First-principles data

Within r2SCAN, TiPtRu2Si4 (Pm) is found to have a volume of 14 Å³ per atom.
Within GFN1-xTB (tight binding), NbW7 (P4/mmm) (at 12 GPa) is found to have a volume of 16 Å³ per atom.
Within r2SCAN, ZrSnSe2S2 (P-4) is found to have a volume of 31 Å³ per atom.
Within PBEsol, alpha-Bi2O3 (-2% uniaxial strain along [100]) is found to have a volume of 16 Å³ per atom. In experiments on unstrained Bi2O3 (P21/c), the volume is 16.47 Å³/atom (diffraction).